{"formula": "tetragonal copper zinc tin sulfide (Cu2ZnSnS4)", "sg": "I-42m", "case": "substitutional Pd on the Sn site, 1-in-4 replacement", "xc": "MS0", "remark": "doubtful: it includes the strain energy of another functional's geometry", "substitution energy E_sub [eV]": 1.6}
{"formula": "hexagonal Mg15Bi intermetallic", "sg": "P-6m2", "case": "neutral N interstitial, 32 atoms/cell", "xc": "DFT-PBEsol", "density of states within about 0.4 eV of the Fermi energy [states/eV per atom]": 0.426}
{"formula": "tetragonal ordered CdSn0.75Ge0.25As2", "sg": "I-4m2", "xc": "DFT (r2SCAN)", "density [g cm⁻³]": 5.547, "mean nearest-neighbour distance [Å]": 2.588, "lattice constant a [Å]": 8.456, "cell parameter along the c axis [Å]": 12.37, "average distance d_avg from Ge to the 4 nearest atoms [Å]": 2.509, "average distance d_avg from Sn to the 4 nearest atoms [Å]": 2.640}
{"formula": "hexagonal calcium iridium aluminum silicide (Ca3IrAl3Si2)", "sg": "P-62m", "case": "(10-10) slab, 11.8-Å-thick slab", "xc": "rMS-RPBEl", "remark": "doubtful: it includes the strain energy of another functional's geometry", "surface energy γ [J/m²]": 1.0}
{"formula": "BaRh2GeP", "case": "(100) film, about 8 Å thick, with Ru for the outermost Rh", "xc": "HISS", "work function [eV]": 4.2}
{"formula": "orthorhombic rubidium palladium oxide (Rb2PdO2)", "sg": "Immm", "case": "substitutional N on the O site, 1-in-14 replacement", "xc": "hybrid DFT (HSE06)", "lattice constant a [Å]": 3.175, "b-axis length [Å]": 6.248, "cell parameter along the c axis [Å]": 9.126, "average nearest-neighbor distance at the 2-coordinate dopant site [Å]": 1.983, "relative variation of the volume per atom [%]": 0.585}
{"formula": "rhombohedral Ru2RhCoAl4 intermetallic", "sg": "R3m", "case": "(11-20) slab, 4.2-Å-thick slab", "xc": "r2SCAN+SOC", "work function [eV]": 4.7}
{"formula": "4H-Ag", "sg": "P63/mmc", "xc": "SG4", "density of states within about 0.4 eV of the Fermi energy [states/eV per atom]": 0.285}
{"formula": "orthorhombic potassium phosphide (KP)", "sg": "P212121", "xc": "DFT-PBEsol", "atomic volume [Å³/atom]": 27, "measured": "volume 27.59 Å³/atom (diffraction)"}
{"formula": "trigonal lithium titanium fluoride (Li2TiF6)", "sg": "P-31m", "case": "neutral Li vacancy, 27 atoms/cell", "xc": "DFT (r2SCAN)", "net spin magnetic moment per cell [μB]": 1, "largest local spin magnetic moment μ_spin [μB]": 0.166}
{"formula": "In2Ga2AsSb3", "sg": "P3m1", "case": "(11-20) surface, 8.8 Å film", "xc": "hybrid DFT (HSE06)", "remark": "doubtful: it includes the strain energy of another functional's geometry", "surface energy γ [J/m²]": 0.3}
{"formula": "tetragonal LaNiGeN", "sg": "P4/nmm", "xc": "hybrid DFT (HSE06)", "remark": "doubtful: it includes the strain energy of another functional's geometry", "formation energy from the elements [eV per atom]": -0.9}
{"formula": "tetragonal TiPd4 intermetallic", "sg": "I4/m", "case": "(110) slab, 8.7-Å-thick slab", "xc": "DFT (r2SCAN)", "density of states within about 0.2 eV of the Fermi energy [states/eV per atom]": 0.706}
{"formula": "inverse Heusler Mn2CoSb", "case": "neutral Mn-on-Sb antisite defect, 32 atoms/cell", "xc": "DFT (LDA)", "density of states within about 0.4 eV of the Fermi energy [states/eV per atom]": 0.886, "spin polarisation in the vicinity of the Fermi level [%]": 42.15, "largest local spin magnetic moment μ_spin [μB]": 3.312}
{"formula": "rhombohedral BaNiGa2 intermetallic", "sg": "R-3m", "case": "(11-20) slab, 4.1-Å-thick slab", "xc": "hybrid DFT (HSE06)", "density of states within about 0.2 eV of the Fermi energy [states/eV per atom]": 0.582}
{"formula": "Zr3NbTe8", "sg": "R-3m", "case": "Al substituting for Nb, 1 in 4", "xc": "rVV10", "density of states within about 0.4 eV of the Fermi energy [states/eV per atom]": 0.477}
{"formula": "rhombohedral Co4NiCu intermetallic", "sg": "R3", "case": "substitutional Rh on the Co site (next to 6 Co, 3 Cu and 3 Ni), 1-in-16 replacement", "xc": "DFT (r2SCAN)", "density of states within about 0.4 eV of the Fermi energy [states/eV per atom]": 0.822, "spin polarisation in the vicinity of the Fermi level [%]": -68.51, "net spin magnetic moment per cell [μB]": 31.73, "largest local spin magnetic moment μ_spin [μB]": 1.972}
{"formula": "trigonal CoAg intermetallic", "sg": "P-3m1", "case": "substitutional Fe on the Co site (3-fold site), 6.25% Fe substitution", "xc": "OFR2", "density of states within about 0.4 eV of the Fermi energy [states/eV per atom]": 0.754, "largest local spin magnetic moment μ_spin [μB]": 2.817}
{"formula": "rhombohedral zirconium tantalum sulfide (Zr3TaS8)", "sg": "R-3m", "case": "isolated sheet, thickness 1 layer", "xc": "BEEF-vdW", "remark": "doubtful: it includes the strain energy of another functional's geometry", "formation energy from the elements [eV per atom]": -1.4}
{"formula": "PdAuAg", "sg": "C2", "xc": "EAM (force field)", "compression modulus [GPa]": 157}
{"formula": "double perovskite Ba2CoReO6", "case": "neutral Co-on-Re antisite defect, 40 atoms/cell", "xc": "DFT (r2SCAN)", "remark": "not the ground state", "net spin magnetic moment per cell [μB]": 16, "largest local spin magnetic moment μ_spin [μB]": 2.816}
{"formula": "tetragonal ruthenium zinc oxide (Ru2ZnO6)", "sg": "P42/mnm", "xc": "DFT-PBEsol", "atomic volume [Å³/atom]": 10}
{"formula": "orthorhombic barium strontium iron oxide (BaSr2FeO5)", "sg": "Immm", "xc": "DFT-PBEsol", "remark": "doubtful", "lowest ω_opt(Γ) (< 0 if imaginary) [cm^-1]": 70.42}
{"formula": "rhombohedral GeBi2Te4", "sg": "R-3m", "case": "substitutional Pt on the Ge site, 1-in-4 replacement", "xc": "ωB97X", "remark": "doubtful", "computed largest spacing between adjacent energy levels near the Fermi level [eV]": 4.091, "computed HOMO-LUMO energy gap ΔEHL [eV]": 4.091, "measured": "undoped GeBi2Te4 (trigonal, R-3m): band gap 0.19 eV"}